Computed values

A neutral Si interstitial (Si_i) in tugtupite (AlBeNa4Si4O12Cl) (46-atom cell, from the pure elements) was studied in optB86b-vdW (remark: doubtful: it includes the strain energy of another functional's geometry), where its formation energy equals 4.20 eV. A Ru-on-Cu substitution (RuCu) (site 1 of 3) in Cu2C3S3 in P-1 (1 in 8) was studied in HSE03, where its net magnetic moment of the simulation cell (spin only) equals 0.890 μ_B and its largest single-site spin moment (m_max) equals 1.179 μ_B. Within DFT (r2SCAN), a neutral vacancy on the O sublattice (VO) (site 2 of 3) in ordered Sr0.75Ca0.25FeO3 in P4/mmm (40-atom cell) is found to have a mean outward displacement of first-shell atoms from the defect site of 0.094 Å and a largest displacement of a host atom of 0.144 Å. Within vdW-DF-cx, a (11-20) thin film of Ba2AuCu intermetallic (about 9 Å thick, with Pt for the outermost Au) is found to have an E_vac − E_F of 1.77 eV. Within PBEsol+DMFT, TiPt7 intermetallic in I4/mmm is found to have a calculated VBM–CBM gap of 0.00 eV. BaLa2O4 (barium lanthanum oxide) in Fd-3m was studied in vdW-DF, where its calculated widest gap in the density of states around E_F equals 3.799 eV and its calculated ε(lowest unoccupied) − ε(highest occupied) equals 3.799 eV. Within DFT (PBEsol), a vanadium-on-Mo substitution in Mo3Zn intermetallic in Pm-3n (1 in 24) is found to have a DOS within ~0.4 eV of E_F of 0.748 states/eV per atom. A F-on-O substitution (FO) (site 1 of 2) in RbCO2 in Pbam (1 in 16) was studied in LMBJ, where its calculated ε(lowest unoccupied) − ε(highest occupied) equals 2.561 eV. A Bi-on-Ta substitution (BiTa) (site 2 of 2) in Ta3W4Mo intermetallic in P4/mmm (1 in 12) was studied in DFT (PBEsol), where its substitution energy E_sub equals 3.54 eV. An I-on-Te substitution (ITe) in Y4C2Te in P21/m (1 in 4) was studied in DFT (PBEsol), where its substitution energy E_sub equals 0.88 eV. Within DFT (r2SCAN), the (10-10) surface of Y2FeCo3 intermetallic in P63/mmc (8.8 Å film) is found to have an E_vac − E_F of 2.79 eV. Within hybrid DFT (HSE06), a Pd-on-Co substitution (PdCo) in TiTaRuCo intermetallic in Pmmm (1 in 8) (remark: doubtful: it includes the strain energy of another functional's geometry) is found to have a substitution energy E_sub of 0.64 eV. A neutral vacancy on the Ga sublattice (VGa) in Sc3RhGa2 intermetallic in P4/mmm (24-atom cell) was studied in DFT (PBEsol), where its DOS within ~0.4 eV of E_F equals 0.555 states/eV per atom. Within DFT (PBEsol), Re substituting for Ni in γ′-Ni3Al in Pm-3m (1 in 24) is found to have a DOS within ~0.4 eV of E_F of 0.954 states/eV per atom, a net magnetic moment of the simulation cell (spin only) of 0.000 μ_B, a largest single-site spin moment (m_max) of 0.000 μ_B and an electron spin polarization in an energy window around E_F of -3.53 %. Within DFT (LDA), the (1 1 0) surface of Pd3Te2 (palladium telluride) in Cmcm (14.8 Å film) is found to have an E_vac − E_F of 4.85 eV. Within DFT (r2SCAN), TiSb2P2 in Amm2 is found to have a formation energy per atom of -0.21 eV atom⁻¹. ordered ZnSe0.2Te0.8(1 0 0) in I-4m2 (6.4 Å film) was studied in vdW-DF2, where its EA equals 4.21 eV. barium disilicide (BaSi2) in P6/mmm was studied in hybrid DFT (HSE06) (remark: doubtful: it includes the strain energy of another functional's geometry), where its formation energy per atom equals -0.33 eV atom⁻¹. In the lab, BaSi2 (Pnma) shows a formation enthalpy of -140 kJ/mol, or -0.484 eV/atom (powder, Knudsen effusion vapour pressures). Within hybrid DFT (HSE06), a neutral interstitial Li atom (Li_i) in InB4Sb5 in Cm (30-atom cell, from the pure elements) (remark: doubtful: it includes the strain energy of another functional's geometry) is found to have a formation energy of 0.61 eV. molybdenum ditelluride (MoTe2) in P21/m was studied in r²SCAN+SOC, where its DOS within ~0.4 eV of E_F equals 0.301 states/eV per atom. A Bi-on-Cd substitution (BiCd) in cadmium indate (CdIn2O4) in I41/amd (1 in 4) was studied in OFR2, where its calculated widest gap in the density of states around E_F equals 1.047 eV and its calculated ε(lowest unoccupied) − ε(highest occupied) equals 0.000 eV. Within OFR2, La2AuZnSi2 (lanthanum gold zinc silicide) in P-6m2 (remark: doubtful: it includes the strain energy of another functional's geometry) is found to have a formation energy per atom of -0.79 eV atom⁻¹. Within DFT (r2SCAN), a Zr-on-Sc substitution (ZrSc) (next to 5 Cl and 1 Co) in Sc7CoCl12 (scandium cobalt chloride) in R-3 (1 in 14) (remark: doubtful) is found to have a calculated widest gap in the density of states around E_F of 0.281 eV. Within hybrid DFT (HSE06), the (1 0 1) surface of Pd2AgCu3 intermetallic in P4/mmm (5.7 Å film) is found to have a calculated VBM–CBM gap of 0.00 eV. ScZr8 in P6/mmm was studied in PET-MAD-S 1.6 (machine-learned potential), where its Voigt–Reuss–Hill shear modulus equals 50.89 GPa, its Hill-averaged Young's modulus equals 127.0 GPa, its C11 equals 170.2 GPa, its C12 equals 61.22 GPa, its C13 equals 24.35 GPa and its C33 equals 195.3 GPa. A neutral vacancy on the N sublattice (VN) (next to 2 Mo and 4 Ti) in Zr2Ti4MoN7 (zirconium titanium molybdenum nitride) in P-1 (42-atom cell, from the pure elements) was studied in DFT (PBEsol), where its formation energy equals 1.53 eV. RbSeO4F in P-1 was studied in hybrid DFT (HSE06), where its calculated VBM–CBM gap equals 5.29 eV. Within WC, a S-on-Te substitution (STe) (6-fold site) in Nb3Te4 (niobium telluride) in P63/m (1 in 16) (remark: doubtful: it includes the strain energy of another functional's geometry) is found to have a substitution energy E_sub of -1.35 eV. Within DFT (PBEsol), a neutral Al antisite on the Ga site (AlGa) in BaZnGa2Al intermetallic in I-4m2 (25-atom cell) is found to have a DOS within ~0.4 eV of E_F of 0.340 states/eV per atom. A 2D slab of Cu2VS4 (copper vanadium sulfide) in P-42m (2 layers) was studied in optB86b-vdW, where its E_vac − E_F equals 6.07 eV. The (0 0 1) surface of Ti2TaW2Mo4 intermetallic in C2/m (13.4 Å film) was studied in hybrid DFT (HSE06) (remark: doubtful: it includes the strain energy of another functional's geometry), where its surface energy γ equals 2.81 J m⁻². TiHf2Se2Te4 in C2/m was studied in vdW-DF3-opt2, where its formation energy per atom equals -0.94 eV atom⁻¹.